As measured, MnPdGe (P-62m) has a volume of 15.17 Å³/atom (diffraction). According to MACE-MPA-0 (machine-learned potential), MnPdGe (P-62m) (remark: doubtful: it relaxed to a cell whose proportions differ from the given one's by over 8%) has an average volume per atom of 15.2 A^3/atom. In the lab, PtBaGe (P213) shows a volume of 25.59 Å³/atom (diffraction). At the MACE-MPA-0 (machine-learned potential) level, PtBaGe (P-6m2, no. 187) shows an average volume per atom of 27.3 A^3/atom.